DFT results

cubic Rb2TaNbO6 (space group Fm-3m) (at the lattice parameters of K2TaNbO6) was studied in DFT (PBEsol), where its mean distance to the nearest neighbour equals 2.158 Å and its mean distance from the Rb site to its 12 nearest neighbours equals 2.820 Å. Within PET-OMAD-S (machine-learned potential), rhombohedral PtNi3Al4 (space group R3) ([0001] axis strained uniaxially by +1%) is found to have a volume of 13 Å³ per atom. Within AM05, cubic Cs2YAgF6 (space group Fm-3m) (+3% (110) biaxial strain) (remark: doubtful) is found to have a hole mass (harmonic mean over directions) of 2.333 m_e. Within r2SCAN meta-GGA, trigonal LuTiSeO6 (space group P312) is found to have a density of states within about 0.2 eV of the Fermi level of 0.500 states/eV per atom. Within r2SCAN meta-GGA, cubic TiO2 (space group Fm-3m) (remark: doubtful: it includes the strain energy of another functional's geometry) is found to have an energy relative to the P6422 structure of 125.6 meV/atom. orthorhombic BaSrCoNiO5 (space group Pmmm) (ε_biax = -4.5% in the (100) plane, all other strains zero) was studied in DFT (PBE), where its mean distance to the nearest neighbour equals 2.024 Å, its shortest distance from Sr to its first shell of neighbours equals 2.632 Å and its longest distance from Sr to its first shell of neighbours equals 2.664 Å. Li2NbBiO6 (space group R-3) was studied in HSE06@PBE, where its calculated smallest direct gap equals 2.959 eV. VMoN2 (space group P-3m1) was studied in DFT (PBE), where its density equals 7.753 g/cm³, its mean distance to the nearest neighbour equals 2.098 Å, its lattice constant a equals 2.808 Å, its lattice constant c equals 5.484 Å and its mean distance from the V site to its 6 nearest neighbours equals 2.072 Å. monoclinic Sc2AlGaO6 (space group Cm) (-2.4% (010) biaxial strain) was studied in optB88-vdW, where its electron effective mass equals 0.55 electron masses. Within HSE06@PBE, a nanosheet of GeS is found to have a calculated smallest direct gap of 2.604 eV. orthorhombic Ag2SnSi (space group Pmn2_1) (at the lattice parameters of Pt2SnSi) was studied in DFT (PBEsol), where its density of states within about 0.2 eV of the Fermi level equals 0.347 states/eV per atom. rock-salt YSe (space group Fm-3m) was studied in SCAN, where its formation energy equals -2.0 eV per atom. cubic LiPdAl2 (space group Fm-3m) was studied in r2SCAN meta-GGA, where its volume equals 14 Å³ per atom. Measurements on it find a volume of 13.81 Å³/atom (diffraction). Mn5FeGe2 (space group Amm2) (+4.5% shear strain between [100] and [010]) was studied in DFT-LDA, where its magnetic moment equals 1.0 μB per atom. monoclinic Ta2Se5 (space group C2/m) was studied in r2SCAN meta-GGA (remark: doubtful), where its density of states within about 0.2 eV of the Fermi level equals 0.072 states/eV per atom. trigonal Zn6SeS2Te3 (space group P31m) (-0.8% (0001) biaxial strain) was studied in Stillinger-Weber (force field), where its volume equals 24 Å³ per atom. Within DFT (PBE), monoclinic YSc6N7 (space group C2/m) (-2% (010) biaxial strain) is found to have a volume of 12 Å³ per atom. LaIrSi3 (space group I4mm) was studied in MACE-MPA-0 (machine-learned potential), where its formation energy equals -0.9 eV per atom. monoclinic In6N5P (space group Cm) was studied in PET-MAD-S 1.6 (machine-learned potential), where its shear modulus (Hill average) equals 46.59 GPa, its Young's modulus (Hill average) equals 123.7 GPa, its Poisson's ratio (Hill average) equals 0.327, its Vickers hardness (empirical estimate) equals 7.036 GPa, its longitudinal speed of sound in a polycrystal equals 5.309 km/s and its transverse speed of sound in a polycrystal equals 2.691 km/s. Within GW (G₀W₀@PBE), tetragonal LiCaSb (space group P4/nmm) (+1% (001) biaxial strain) is found to have a calculated band gap of 1.7 eV. zinc-blende BP was studied in PBE+D3(BJ), where its formation energy equals -0.5 eV per atom. Experiment gives it a formation enthalpy of -27.6 kcal/mol (cubic, 298 K). Within DFT (PBEsol), tetragonal La2CoIn5Ga5 (space group I-4m2) (-1% (100) biaxial strain) is found to have a density of states within about 0.4 eV of the Fermi level of 0.383 states/eV per atom. hexagonal In2GaAlS6 (space group P-6m2) (at a pressure of 1 GPa) was studied in HSE06@PBE, where its calculated smallest direct gap equals 1.288 eV. Fe2BSb (space group P21) was studied in r2SCAN meta-GGA, where its density of states within about 0.2 eV of the Fermi level equals 0.434 states/eV per atom, its spin polarisation near the Fermi level equals -43.47 % and its largest spin moment on one atom equals 2.635 μB. trigonal Mo3Ru6Co (space group P3m1) (-0.75% (0001) biaxial strain) was studied in DFT (PBEsol), where its density of states within about 0.2 eV of the Fermi level equals 0.981 states/eV per atom, its spin polarisation near the Fermi level equals 0.55 %, its largest spin moment on one atom equals 1.295 μB, its energy relative to the unstrained cell equals 2.952 meV/atom and its mean in-plane stress, positive in tension equals -4.582 GPa. monoclinic YScTi2O7 (space group C2) was studied in DFT (PBEsol), where its hole mass (harmonic mean over directions) equals 1.633 m_e. orthorhombic Ta2VTiSi4 (space group Pmm2) (under +4.5% shear between [010] and [001]) was studied in DFT-LDA, where its density of states within about 0.2 eV of the Fermi level equals 0.467 states/eV per atom, its energy relative to the unstrained cell equals 12.28 meV/atom and its shear stress equals 6.055 GPa. Within r2SCAN meta-GGA, hexagonal LaNiSnH2 (space group P6_3/mmc) ([0001] axis strained uniaxially by -3%) is found to have a density of states within about 0.2 eV of the Fermi level of 0.311 states/eV per atom, an energy relative to the unstrained cell of 3.753 meV/atom and a uniaxial stress, positive in tension of -2.987 GPa. orthorhombic Ca3PSb (space group Pmm2) was studied in HSE06@PBE (remark: doubtful: the step to a band edge, which was taken from another method's bands, may not hold here), where its calculated band gap equals 0.9 eV. cubic TiSiO4 (space group F-43m) (initial space group F-43m) was studied in DFT (PBEsol) (remark: without LO-TO splitting), where its highest zone-center phonon equals 1071 cm⁻¹. Within CHGNet 0.3.0 (machine-learned potential), InGaCuO4 (space group R3m) is found to have a lowest optical phonon at the zone centre (negative if imaginary) of 75.87 cm⁻¹. rhombohedral In3AlN4 (space group R3m) (-1% (10-10) biaxial strain) was studied in SevenNet-0 (machine-learned potential), where its volume equals 15 Å³ per atom.